{"compound": "IrMoO₅", "space_group": "Amm2", "system": "-1.6% (001) biaxial strain", "method": "PET-OMat-S (machine-learned potential)", "volume [Å³ per atom]": 13.0}
{"compound": "In2AlAsSb2", "space_group": "Imm2", "system": "at 4.5 GPa", "method": "r2SCAN", "volume [Å³ per atom]": 28.5}
{"compound": "Pb₇S₄Se₃", "space_group": "R-3m", "system": "ordering with R-3m symmetry, 14% of pairs unlike", "method": "PET-OMat-S (machine-learned potential)", "volume [Å³ per atom]": 28.3}
{"compound": "rock-salt HfN", "system": "+1.5% (001) biaxial strain", "method": "MACE-MPA-0 (machine-learned potential)", "volume [Å³ per atom]": 11.9, "experimental value": "unstrained HfN (Fm-3m): volume 11.53 Å³/atom (diffraction)"}
{"compound": "VWO₅", "space_group": "Amm2", "method": "PBEsol", "volume [Å³ per atom]": 12.4}
{"compound": "Sr₂FeO₃F", "space_group": "P4/nmm", "system": "-0.5% (001) biaxial strain", "method": "PBE", "volume [Å³ per atom]": 14.2, "experimental value": "unstrained Sr2FeO3F (P4/nmm): volume 13.95 Å³/atom (diffraction)"}
{"compound": "Ga2SeS", "space_group": "P63mc", "system": "+1% uniaxial strain along [1-100]", "method": "PBE+D3", "volume [Å³ per atom]": 24.0}
{"compound": "TiGeSi", "space_group": "F222", "method": "PBE", "volume [Å³ per atom]": 15.2}